{"formula": "hexagonal MoScC2", "sg": "P6_3/mmc, hexagonal", "xc": "HSE06", "volume [Å³/atom]": 10.9}
{"formula": "orthorhombic W2NbC2N", "sg": "Amm2, orthorhombic", "xc": "HISS", "volume [Å³/atom]": 10.3}
{"formula": "cubic AlZnCuTi", "sg": "F-43m, cubic", "xc": "SevenNet-l3i5 (machine-learned potential)", "volume [Å³/atom]": 14.4}
{"formula": "cubic BiTaK2O6", "sg": "Fm-3m, cubic", "xc": "PBEsol", "volume [Å³/atom]": 13.5}
{"formula": "orthorhombic Sn2AuNi2Pd", "sg": "Cmmm, orthorhombic", "xc": "HSE06", "volume [Å³/atom]": 17.7}
{"formula": "cubic Ru2GeSi", "sg": "Fm-3m, cubic", "xc": "r2SCAN", "volume [Å³/atom]": 13.0}
{"formula": "Mo", "sg": "Fddd", "xc": "PBEsol", "volume [Å³/atom]": 15.6, "observed": "Mo (Im-3m): volume 15.59 Å³/atom (diffraction)"}
{"formula": "ZrTe", "sg": "P-6m2", "xc": "LDA", "volume [Å³/atom]": 22.6, "observed": "volume 23.63 Å³/atom (diffraction)"}
{"formula": "monoclinic Li2SiSeS2", "sg": "Cc, monoclinic", "xc": "PBEsol", "volume [Å³/atom]": 20.3}
{"formula": "tetragonal AlRhNi2", "sg": "P4/mmm, tetragonal", "xc": "r²SCAN-L", "volume [Å³/atom]": 12.2}
{"formula": "tetragonal BiY2O2", "sg": "I4/mmm, tetragonal", "xc": "r²SCAN-L", "volume [Å³/atom]": 20.1}
{"formula": "Zr3TiN2", "sg": "Amm2", "xc": "TM", "volume [Å³/atom]": 15.1}
{"formula": "orthorhombic SnPb3S2Se2", "sg": "Cmmm, orthorhombic", "xc": "r2SCAN", "volume [Å³/atom]": 27.6}
{"formula": "monoclinic PbSiS2Se2", "sg": "C2, monoclinic", "xc": "r2SCAN", "volume [Å³/atom]": 28.6}
{"formula": "monoclinic La6As3P", "sg": "Cm, monoclinic", "xc": "rev-vdW-DF2", "volume [Å³/atom]": 33.1}
{"formula": "tetragonal RhMnHf2", "sg": "P4/mmm, tetragonal", "xc": "rSCAN", "volume [Å³/atom]": 16.1}